Crystal, Space group, System, experiment, Method, Remark, Result
monoclinic TiSnSe4, P2/c, -, -, r2SCAN+D3(BJ), -, formation energy per atom -0.82 eV/atom
Cd3SSe2, P63mc, "(10-10) surface, 7.3 Å film", -, HSEsol, -, EA 4.14 eV
tetragonal AlBN2 (100), P-4m2, 7.0 Å thick film, -, DFT (PBEsol), -, VBM depth below vacuum 5.58 eV
Be2Ge2PSb2As, P1, -, -, r2SCAN meta-GGA, -, me* 0.30 mₑ
tetragonal RhPd2Cu5 (100), I4/mmm, 7.6 Å thick film, -, DFT (PBEsol), doubtful, density of states N(E) averaged over approximately EF ± 0.2 eV 0.958 states/eV per atom
triclinic LaNiCu2, P-1, -, -, r2SCAN+rVV10, -, density of states N(E) averaged over approximately EF ± 0.2 eV 0.529 states/eV per atom
trigonal Mn2Fe3Al4, P-3m1, -, -, DFT (PBEsol), -, a-axis length 4.075 Å; unit-cell parameter c 7.405 Å; mass density 6.008 g cm⁻³; mean NN distance 2.391 Å; smallest interatomic separation 2.330 Å
L10 CoPt, P4/mmm, "As substituting for Co, 1 in 16", -, MACE-MPA-0 (machine-learned potential), -, ΔE_sub 0.58 eV
hexagonal ScPdSi (11-20), P-6m2, 4.2 Å thick film, "bulk ScPdSi (Pnma): band gap 0 eV (a metal, no gap)", r2SCAN meta-GGA, -, theoretical band gap 0.00 eV
ZnWO4, P2/c, "La substituting for W, 1 in 4", -, r2SCAN meta-GGA, -, net spin magnetic moment per cell 3 Bohr magnetons; maximum site-projected spin moment 0.780 Bohr magnetons
RbKTlFeO4, I-4, -, -, MACE-MPA-0+D3(BJ) (machine-learned potential), not the ground state, atomic volume 18.4 Å3/atom
rhombohedral MgSnC2O6, R-3, "Ge substitutional on C, 1/14 substitution", -, DFT (PBEsol), -, theoretical largest energy gap near the Fermi level 3.173 eV; theoretical occupied-unoccupied gap 3.173 eV
trigonal CdZn5O6, P31m, "neutral O vacancy (site 3 of 3), supercell of 36 atoms", -, r2SCAN meta-GGA, -, average outward breathing displacement of the defect's nearest neighbours -0.143 Å; largest displacement of a host atom 0.519 Å
GaAlS3, -, "neutral S vacancy (next to 3 Al and 1 Ga) in a sheet, supercell of 20 atoms", -, DFT-LDA, doubtful, EA 3.99 eV
hexagonal RbZnP, P-6m2, "Te substitutional on P, 1/12 substitution", -, r2SCAN meta-GGA, doubtful, ΔE_sub 0.21 eV
orthorhombic Y2Pt3NiGe4, C222, "Al substitutional on Ge (site 2 of 3), 1/12 substitution", -, TM, doubtful: it includes the strain energy of another functional's geometry, ΔE_sub -0.66 eV
tetragonal Li2TlI3, P-4m2, -, -, mBEEF, -, me* 0.58 mₑ
tetragonal RuNi2Cu, P4/mmm, -, -, DFT-LDA, -, minimum optical phonon frequency ω_min at the Γ point (imaginary modes negative) 143.0 cm^-1
rhombohedral RuAgBi2O6, R3, "neutral interstitial F, supercell size: 30 atoms, reference: pure elements", -, SevenNet-0 (machine-learned potential), -, formation energy E_f -1.56 eV
tetragonal MgVGe (100), P4/nmm, 9.5 Å thick film, -, AM05, -, vacuum work function 3.93 eV
orthorhombic Ca3FeN3 (001), Cmcm, 12.4 Å thick film, -, MS1, -, EA 2.74 eV
tetragonal CsLiI2 (100), P4/nmm, 11.0 Å thick film, -, MACE-MPA-0 (machine-learned potential), -, surface energy 0.12 J/m²
tetragonal MgIrZn2, I4/mmm, -, -, r2SCAN+SOC, -, density of states N(E) averaged over approximately EF ± 0.2 eV 0.349 states/eV per atom; mean magnitude of the group velocity on the Fermi surface 6.821 10⁵ m/s
tetragonal TiNbMoGa, P4mm, "Ge substitutional on Ga, 1/8 substitution", -, r2SCAN meta-GGA, -, ΔE_sub -0.05 eV
RbMnAs, P4/nmm, "neutral Mn-on-As antisite, 24-atom cell, from the pure elements", -, r2SCAN meta-GGA, doubtful: it includes the strain energy of another functional's geometry, formation energy E_f 5.31 eV
cubic AgCuSn, F-43m, -, -, DFT (PBEsol), -, density of states N(E) averaged over approximately EF ± 0.4 eV 0.362 states/eV per atom
triclinic Pt4Cu2Al9, P-1, "neutral Cu-on-Pt antisite (next to 8 Al, 1 Cu and 2 Pt), supercell of 30 atoms", -, r2SCAN meta-GGA, -, density of states N(E) averaged over approximately EF ± 0.4 eV 0.204 states/eV per atom
triclinic RuCoNi3Ag3, P1, -, -, DFT (PBEsol), -, a-axis length 2.625 Å; unit-cell parameter b 4.840 Å; unit-cell parameter c 8.918 Å; mass density 10.40 g cm⁻³; mean NN distance 2.484 Å; avg. distance from Co to its 12 NNs 2.545 Å
Sc4Hf3TaN8, R-3m, "O substituting for N (next to 3 Hf and 3 Sc), 1 in 16", -, HSE06 hybrid DFT, -, ΔE_sub -1.36 eV
hexagonal lithium niobite, P63/mmc, "Ga substitutional on Nb, 1/8 substitution", -, DFT (PBEsol), -, theoretical largest energy gap near the Fermi level 0.407 eV; theoretical occupied-unoccupied gap 0.073 eV
monoclinic Mo2Ru3Si3Ge2, P2/m, "neutral Si vacancy (next to 2 Ge, 2 Mo, 6 Ru and 4 Si), supercell of 30 atoms", -, HSE06 hybrid DFT, -, density of states N(E) averaged over approximately EF ± 0.4 eV 0.384 states/eV per atom
NaNbO3, R3c, "Cd substituting for Na, 1 in 8", -, DFT (PBEsol), doubtful, ΔE_sub 2.57 eV